Crystal  Symmetry  System  Method  Calculated band-gap energy [eV]  lab value
CaSbO₂Cl  P2₁/m  ε_biax = -2% in the (001) plane  PBEsol+D3(BJ)  3.06  -
MoN₂  P6₄22  -  DFT-HSE06  0.93  -
COS  R3m  P = 1.5 GPa  HSE06+D3  5.86  -
tetragonal BaO₂  I4/mmm  sheared by +1.2% between the [001] and [110] axes  DFT-HSE06  3.85  -
Ca₃SrTa₂O₉  P6₃/m  -  DD-PBE0+SOC  7.41  -
4H-SiC  -  -  LDA (VWN)  2.18  band gap = 3.26 eV (4H, below 5 K)
ZrSSe  C2/m  -  DFT-HSE06  1.07  ZrSSe (alloy, P-3m1): band gap = 1.32 eV (optical absorption)
MgHfPtZn  F-43m  ε_biax = +0.75% in the (001) plane  optB86b-vdW  0.00  -
BaGa₂S₂Se₂  Cccm  -  DFT (LDA)  2.01  -
TlAgS  P4/nmm  -  r2SCAN+rVV10  0.76  -
Li2SnS3  Imm2  -  RS-DDH  3.09  Li2SnS3 (monoclinic, C2/c): band gap = 2.38 eV
HfNiCuIn  F-43m  -  rSCAN  0.00  -
POCl  P4/nmm  -  HSE06+D3  1.84  -
IrIn₆  P4/mmm  -3% biaxial strain in (001), no Poisson relaxation  DFT-HSE06  0.00  -
Li₂InAlSe₄  I-42m  -  PBEsol+D3  1.47  -
MgZnO₂  I-42d  -  DFT-HSE06  3.73  Mg0.5Zn0.5O (alloy): band gap = 4.5 eV (film)
V  Im-3m  -  AM05  0.00  band gap = 0 eV (a metal, no gap)
Hg₃ZnTe₄  Amm2  -  HSE12  0.63  -
ScTiNi₄Al₂  P4/mmm  cell parameters taken from ScTiCu₄Al₂  r2SCAN+rVV10  0.00  -
Sc₆TaNbO₂  Fm-3m  -  HSE12s  0.00  -
Al2CO  R-3m  +3% biaxial strain in the (11-20) plane  M06  2.26  -
KRbAg₂O₄  Amm2  P = 5 GPa  r2SCAN0  3.38  -
MgHf2Pt2  Immm  -  DFT-PBEsol  0.00  -
CaCo₂Si₂  I4/mmm  ε_biax = -1.2% in the (001) plane  DFT-HSE06  0.00  -